When cubic EuF2 is calculated with r²SCAN, the a is 5.807 Å. As measured, it has a = 5.836 Å (fluorite).
We ran revPBE on BaGa4Se7 (space group Pc) and found that its a is 7.849 Å, its lattice parameter b is 6.779 Å, its cell parameter along the c axis is 15.329 Å and its β is 120.74 deg. In the lab, it shows a = 7.625, b = 6.511, c = 14.702 Å (X-ray diffraction, on the paper's own axes).
We ran HSE06+D3 on L12 LiAl3 and found that its a is 3.940 Å. When it is measured, a = 4.01 Å (δ' (L12)).
When BiCuOSe (space group P4/nmm, no. 129) is calculated with RPBE, the a is 3.990 Å and the cell parameter along the c axis is 9.242 Å. When BiCuOSe (P4/nmm) is measured, a = 3.921, c = 8.913 Å (298 K).
When elpasolite Cs2AgInCl6 is calculated with revPBE+D3, the a is 10.584 Å. Experiment gives it a = 10.481 Å (cubic double perovskite (elpasolite), powder XRD).
We ran revTPSS on SrB4O7 (space group Pmn21, no. 31) and found that its a is 10.740 Å, its lattice parameter b is 4.439 Å and its cell parameter along the c axis is 4.247 Å. When it is measured, a = 10.711, b = 4.427, c = 4.235 Å (diffraction, on the paper's own axes).
We ran PBE on hexagonal VB2 and found that its a is 2.995 Å and its cell parameter along the c axis is 3.027 Å. In experiments on it, a = 3, c = 3.05 Å (AlB2 type, approximate).
We ran r²SCAN on R-phase BiFeO3 and found that its a is 5.575 Å and its cell parameter along the c axis is 13.854 Å. Experiment gives it a = 5.58, c = 13.872 Å (295 K, diffraction).